First-principles data

According to r2SCAN+rVV10, Ta4MoCr (P4/mmm) has a V/N of 16.3 Å³/atom.
According to DFT-HSE06, a (10-10) slab of PdAuSb2 (P-3m1) (7.4 Å thick) (remark: doubtful) has a WF of 4.84 eV.
According to DFT-HSE06, CsAuSe3 (C2/c) has a lattice constant a of 6.683 Å, a b-axis length of 14.00 Å, a unit-cell edge length c of 7.894 Å, a ρ_calc of 5.385 g/cc, a ⟨dNN⟩ of 2.637 Å and a β angle of the conventional unit cell of 108.9 degrees. Measurements on it find a = 6.466, b = 13.75, c = 7.624 Å (single crystal, single-crystal X-ray diffraction, on the paper's own axes).
At the DFT-PBEsol level, a (010) slab of LiP (P2_1/c) (9.8 Å thick) shows a specific surface energy of 0.80 J m⁻².
According to PET-OMat-S (machine-learned potential), IrPdSi2 (P2_1/m) has a bulk elastic modulus of 174 GPa.
According to PET-OMat-S (machine-learned potential), a neutral vacancy on the tin sublattice (V_Sn) (site 2 of 3) in Sn3Ge11Si2 (P3m1) (relative to the pure elements, supercell of 48 atoms) has an E_f of 1.77 eV.
According to DFT-r2SCAN, a substitutional copper impurity at the iron site (Cu_Fe) in Rb2FeSe2O6 (R-3m) (site fraction 1/4) has a cell spin magnetic moment of 13 μ_B and a highest spin magnetic moment among all atomic sites of 3.732 μ_B.
At the DFT-PBEsol level, a substitutional tungsten impurity at the vanadium site (W_V) in ZrVRh6 (P4/mmm) (site fraction 1/4) shows a DOS within ~0.4 eV of EF of 0.720 states/eV per atom.
According to r2SCAN+rVV10, a (11-20) slab of KZnP (P-6m2) (8.1 Å thick) has a computed bandgap of 1.48 eV.
At the DFT-HSE06 level, a substitutional arsenic impurity at the gallium site (As_Ga) in Ga2S2Te (I4_1md) (site fraction 1/12) shows a computed largest energy gap near the Fermi level of 2.367 eV and a computed E_gap (HOMO-LUMO) of 2.367 eV.
According to DFT-r2SCAN, V substituting for Ti in Ti2GaC MAX phase (P63/mmc) (1 in 16) has a DOS within ~0.4 eV of EF of 0.353 states/eV per atom.
According to DFT-r2SCAN, the (110) surface of Pd5CuIn4 (P4/mmm) (9.1 Å film) (remark: doubtful) has a DOS within ~0.2 eV of EF of 0.441 states/eV per atom.
According to PBEsol+D3, a substitutional gallium impurity at the silicon site (Ga_Si) (site 2 of 2) in Sn3Si3N8 (C2) (site fraction 1/6) has a cell spin magnetic moment of 1 μ_B and a highest spin magnetic moment among all atomic sites of 0.182 μ_B.
According to DFT-r2SCAN, a (100) slab of In3Al2N2P3 (Imm2) (3.8 Å thick) has a specific surface energy of 0.70 J m⁻².
At the LC-ωPBE level, a neutral B-on-Fe antisite in FeB2O4 (C2/c) (28-atom cell) (remark: not the ground state) shows a computed largest energy gap near the Fermi level of 8.434 eV, a computed E_gap (HOMO-LUMO) of 8.434 eV, a cell spin magnetic moment of 11 μ_B and a highest spin magnetic moment among all atomic sites of 3.582 μ_B.
According to DFT-r2SCAN, the (010) surface of Tl2Te3 (C2/c) (12.9 Å film) has a ⟨dNN⟩ of 3.072 Å, a vertical distance between the film's topmost and bottommost nuclei of 11.19 Å and a min. internuclear distance of 2.792 Å.
According to optB88-vdW, TaNb2Ru3GeSi2 (Amm2) (remark: doubtful: it includes the strain energy of another functional's geometry) has a mixing energy relative to Ta3Ru3GeSi2 and Nb3Ru3GeSi2 in the P-62m structure of -1.257 meV per atom.
According to PET-OMat-S (machine-learned potential), a (11-20) slab of Mn3Co3Si2 (R3m) (5.9 Å thick) has a specific surface energy of 2.18 J m⁻².
At the DFT-PBEsol level, VW2GeSi5 (I4mm) shows a formation energy of -0.42 eV/atom.
According to PET-OMAD-S+D3(BJ) (machine-learned potential), a (11-20) slab of Zn5S2SeTe2 (R3m) (4.0 Å thick) has a specific surface energy of 0.49 J m⁻².
At the SCAN level, a neutral oxygen interstitial (O_i) in MgGa2SnN4 (Pm) (32 atoms per supercell) shows a computed largest energy gap near the Fermi level of 1.266 eV and a computed E_gap (HOMO-LUMO) of 1.266 eV.
At the r2SCAN+D3(BJ) level, a sheet of In3GaSe4 (Pm) (1 monolayer) shows a formation energy of -0.60 eV/atom.
According to DFT-r2SCAN, a neutral vacancy on the zinc sublattice (V_Zn) (site 1 of 2) in Zr5TiZn4 (P4/mmm) (40 atoms per supercell) has a mean outward relaxation of the nearest neighbours around the defect of -0.075 Å and a max. displacement of host atoms of 0.090 Å.
At the r2SCAN+D3(BJ) level, a neutral S vacancy (site 1 of 4) in WSSe (Pm) (24-atom cell) shows a computed largest energy gap near the Fermi level of 0.448 eV and a computed E_gap (HOMO-LUMO) of 0.448 eV. In the lab, WSSe (P3m1) shows an optical gap of 1.89 eV (film, 1 layer, 4 K, reflectance contrast and photoluminescence).